Calculated properties

GaP (gallium phosphide) was studied in PBEsol, where its longitudinal speed of sound in a polycrystal equals 6.114 km/s, its transverse speed of sound in a polycrystal equals 3.573 km/s and its elastic Debye temperature equals 434.1 K. As measured, GaP (F-43m) has a longitudinal speed of sound of 6.32 km/s (298 K), a transverse speed of sound of 3.75 km/s and a Debye temperature of 460 K (zincblende, 300 K).

Within PET-OMAD-S (machine-learned potential), Al$_{6}$As$_{3}$P$_{2}$Sb in Cm is found to have a longitudinal speed of sound in a polycrystal of 5.801 km/s, a transverse speed of sound in a polycrystal of 3.210 km/s and an elastic Debye temperature of 374.7 K.

Zr2As3PS12 in Pm was studied in PBE, where its longitudinal speed of sound in a polycrystal equals 3.084 km/s, its transverse speed of sound in a polycrystal equals 1.712 km/s and its elastic Debye temperature equals 186.6 K.

Sn3Si2Ge3 in Cm was studied in PET-MAD-S 1.6 (machine-learned potential), where its longitudinal speed of sound in a polycrystal equals 4.356 km/s, its transverse speed of sound in a polycrystal equals 2.445 km/s and its elastic Debye temperature equals 270.9 K.

Within MACE-MPA-0 (machine-learned potential), gamma-magnesium orthosilicate is found to have a longitudinal speed of sound in a polycrystal of 9.471 km/s, a transverse speed of sound in a polycrystal of 5.650 km/s and an elastic Debye temperature of 871.1 K. In the lab, it shows a longitudinal speed of sound of 9.86 km/s (ringwoodite, 298 K), a transverse speed of sound of 5.78 km/s (ringwoodite, 298 K) and a Debye temperature of 1019 K (spinel (γ), 350 to 700 K, calorimetric, mean over 350-700 K, from heat capacity).

Within PET-OMat-S (machine-learned potential), AlB$_{3}$Ga$_{2}$N$_{6}$ in Cm is found to have a longitudinal speed of sound in a polycrystal of 9.424 km/s, a transverse speed of sound in a polycrystal of 5.331 km/s and an elastic Debye temperature of 860.3 K.

Within PET-OMat-S (machine-learned potential), InGaAl2SbAs3 in Pm is found to have a longitudinal speed of sound in a polycrystal of 4.556 km/s, a transverse speed of sound in a polycrystal of 2.598 km/s and an elastic Debye temperature of 287.9 K.

Within PBE, Pt (platinum) is found to have a longitudinal speed of sound in a polycrystal of 3.939 km/s, a transverse speed of sound in a polycrystal of 1.617 km/s and an elastic Debye temperature of 218.0 K. Measurements on Pt (Fm-3m) find a longitudinal speed of sound of 3.96 km/s (298 K), a transverse speed of sound of 1730 m/s, or 1.73 km/s (293 K) and a Debye temperature of 240 K (compiled low-temperature limit).

Within revPBE, cubic indium nitride (remark: doubtful) is found to have a longitudinal speed of sound in a polycrystal of 5.140 km/s, a transverse speed of sound in a polycrystal of 2.662 km/s and an elastic Debye temperature of 346.8 K. As measured, InN (P63mc) has a Debye temperature of 660 K (calorimetric, fit over narrow temperature range, heat capacity Debye fit).

Within LDA, Si (silicon) is found to have a longitudinal speed of sound in a polycrystal of 8.654 km/s, a transverse speed of sound in a polycrystal of 5.130 km/s and an elastic Debye temperature of 623.8 K. Experimentally, it has a longitudinal speed of sound of 9.1 km/s, a transverse speed of sound of 5.39 km/s (single crystal) and a Debye temperature of 650 K (diamond).

Al5GaP3As3 in Cm was studied in GFN1-xTB (tight binding), where its longitudinal speed of sound in a polycrystal equals 5.812 km/s, its transverse speed of sound in a polycrystal equals 3.164 km/s and its elastic Debye temperature equals 377.0 K.

Cd4STe2Se in No. 25 was studied in LDA, where its longitudinal speed of sound in a polycrystal equals 3.575 km/s, its transverse speed of sound in a polycrystal equals 1.639 km/s and its elastic Debye temperature equals 178.5 K.

GeSnSi4N8 in Pm was studied in PET-OMAD-S (machine-learned potential), where its longitudinal speed of sound in a polycrystal equals 8.226 km/s, its transverse speed of sound in a polycrystal equals 4.315 km/s and its elastic Debye temperature equals 632.5 K.

Within rigid-ion Morse (force field), cubic calcium stannate is found to have a longitudinal speed of sound in a polycrystal of 7.323 km/s, a transverse speed of sound in a polycrystal of 4.209 km/s and an elastic Debye temperature of 592.8 K. As measured, CaSnO3 (orthorhombic, Pnma) has a longitudinal speed of sound of 6.97 km/s (polycrystal). As measured, CaSnO3 (perovskite structure, Pnma) has a transverse speed of sound of 3.87 km/s (polycrystal).

Within PET-OMAD-S (machine-learned potential), RuGe in Pm-3m is found to have a longitudinal speed of sound in a polycrystal of 5.552 km/s, a transverse speed of sound in a polycrystal of 2.814 km/s and an elastic Debye temperature of 394.8 K.

K4AgAuAs2 in C2/m was studied in PBEsol, where its longitudinal speed of sound in a polycrystal equals 2.980 km/s, its transverse speed of sound in a polycrystal equals 1.633 km/s and its elastic Debye temperature equals 176.8 K.